Computed values

crystal	space group	experimental value	theory	remark	result
trigonal CrTeBr	P3m1, trigonal	-	DFT-HSE06	-	calculated lowest direct bandgap 2.23 eV; calculated band gap with SOC 0.77 eV
rock-salt lithium bromide	Fm-3m, cubic	band gap = 7.95 eV (NaCl structure), band gap = 7.6 eV	GW (G0W0 from r²SCAN)	-	calculated lowest direct bandgap 7.76 eV; quasiparticle weight at the valence band maximum 0.82; quasiparticle residue at the bottom of the conduction band 0.85; calculated band gap with SOC 7.59 eV; calculated lowest direct energy gap with spin–orbit effects 7.59 eV
KAgB2Cl8	R-3	-	DFT-HSE06	-	calculated lowest direct bandgap 5.90 eV; calculated band gap with SOC 5.65 eV
triclinic C26H32N2	P-1, triclinic	-	DFT-HSE06	-	calculated lowest direct bandgap 2.69 eV; calculated band gap with SOC 2.54 eV
rhombohedral ScCeBa3S6	R-3c, rhombohedral	-	DFT-HSE06	-	calculated lowest direct bandgap 2.75 eV
rhombohedral GaMg2SbO6	R3, rhombohedral	-	DFT-r2SCAN	-	calculated lowest direct bandgap 3.60 eV; calculated band gap with SOC 3.44 eV
monoclinic ordered Rb0.5Li1.5Te	C2/m, monoclinic	-	DFT-HSE06	-	calculated lowest direct bandgap 3.29 eV; calculated band gap with SOC 3.02 eV; calculated lowest direct energy gap with spin–orbit effects 3.10 eV
monoclinic PrSbO4	P21/c, monoclinic	-	GW (G0W0 from r²SCAN)	4f levels left out	calculated lowest direct bandgap 4.62 eV; quasiparticle weight at the valence band maximum 0.77; quasiparticle residue at the bottom of the conduction band 0.82; calculated band gap with SOC 4.59 eV; calculated lowest direct energy gap with spin–orbit effects 4.61 eV
ZnCoTi(PO4)3	R3c	-	r²SCAN+U	-	calculated lowest direct bandgap 1.71 eV
triclinic PbFe2P4O14	P-1, triclinic	-	DFT-HSE06	-	calculated lowest direct bandgap 3.80 eV; calculated band gap with SOC 3.71 eV
Cs5Rb3F8	R-3m	-	DFT-r2SCAN	-	calculated lowest direct bandgap 6.12 eV
Fr2RbAgF6	Fm-3m	-	DFT-HSE06	-	calculated lowest direct bandgap 3.10 eV; calculated band gap with SOC 3.08 eV